formula  symmetry  case  method  remark  result  experiment
ZnS  P6422  -  r2SCAN  -  net magnetic moment μ 0.00 Bohr magnetons per atom  -
Rb2Pb2O3  I213  -  r2SCAN  no self-trapped carrier was found  EST(h⁺) 0.00 eV  -
SrCaCuScO3S(102) surface  P4/nmm  -  r2SCAN  -  ionization potential 2.91 eV  -
Na7O2(PO4)  Cc  (31-1) slab  PBEsol  -  specific surface energy 0.41 J/m2  -
CsNb30C15O6  P-31m  -  r2SCAN  -  formation enthalpy -0.99 eV/atom  -
ordered Mg0.25Zn0.75Te  P-43m  -  HSE06 with spin-orbit coupling  -  theoretical Eg 2.07 eV  Mg0.25Zn0.75Te (alloy, F-43m): band gap = 2.4 eV (UV-vis-NIR transmittance)
ordered In0.25Al0.75P  P-43m  -  r2SCAN  -  bulk modulus B 84 GPa  -
PaMnGe  Pnma  -  r2SCAN  -  mass density 10.46 g/cm³; cohesive energy Ec 4.92 eV/atom; Fermi-level density of states 0.675 per eV per atom  -
PdTa12Mo11O48  Fmmm  -  r2SCAN+U  -  net magnetic moment μ 0.00 Bohr magnetons per atom  -
BaThCuZnSi2  P3m1  -  r2SCAN  -  G-modulus 46 GPa; E 115 GPa  -
Cs7AsTe2(001) surface  P21/m  -  r2SCAN+rVV10  -  E_vac − E_VBM (semilocal DFT) 1.32 eV; semilocal EA 0.72 eV  -
thiospinel CuIr2S4  Fd-3m  (111) surface  r2SCAN+rVV10  -  WF 4.95 eV  -